First-principles data

Hg2SO4 (No. 13) by PBE0@PBE => calculated energy gap 3.9 eV
Cd3In (No. 71), +1.6% uniaxial strain along [100] by PET-MAD-S 1.6 (machine-learned potential) => energy difference ΔE with respect to the unstrained lattice 1.310 meV/atom, axial stress under uniaxial loading (tensile positive) 1.058 GPa
GeSi2O6 (C222), -1.6% biaxial strain in the (010) plane by PBEsol => mean atomic volume 15 Å^3/atom
Cd2SnGeO6 (No. 146), at 16 GPa by B3LYP => calculated energy gap 3.4 eV
LaVTe4 (No. 10) by rVV10 (remark: doubtful: it includes the strain energy of another functional's geometry) => heat of formation -0.6 eV/atom
face-centered cubic Ru by SevenNet-l3i5 (machine-learned potential) => bulk elastic modulus 318 GPa; vs experiment: Ru (hexagonal, P63/mmc): bulk modulus 321 GPa
Ru2Co (No. 15) by optB88-vdW => average DOS within approximately ±0.2 eV of the Fermi level 1.163 states/eV per atom
SnGeSi2O8 (No. 47), +0.8% uniaxial strain along [010] by rSCAN => direction-averaged hole mass mh (harmonic mean) 1.451 m_0, energy difference ΔE with respect to the unstrained lattice 0.814 meV/atom, axial stress under uniaxial loading (tensile positive) 3.999 GPa
CuPdNiZn (F-43m) by LDA (remark: doubtful) => average DOS within approximately ±0.2 eV of the Fermi level 0.245 states/eV per atom
PdO2 (No. 225) by r²SCAN => calculated energy gap 0.0 eV
OsSbS (No. 14), +3% uniaxial strain along [100] by PBEsol => average electron effective mass 0.73 m_0
bcc Nb by optB88-vdW => mean atomic volume 18 Å^3/atom; vs experiment: volume 18.56 Å³/atom (diffraction)
PbAl (R-3m) by PET-OMat-S (machine-learned potential) => heat of formation 0.3 eV/atom
B1 RbCl by SCAN => mean atomic volume 35 Å^3/atom; vs experiment: volume 35.63 Å³/atom (diffraction)
Mg3Zn5O8 (No. 6), +1% biaxial strain in the (001) plane by WC => energy difference ΔE with respect to the unstrained lattice 0.714 meV/atom, average in-plane stress (tensile positive) 0.918 GPa
FeCoNi (No. 107), +2% biaxial strain in the (100) plane by r²SCAN => average DOS within approximately ±0.2 eV of the Fermi level 0.729 states/eV per atom, mean Fermi speed 3.636 10⁵ m/s, degree of spin polarisation around EF -64.87 %, max. atomic spin moment ms 2.925 μB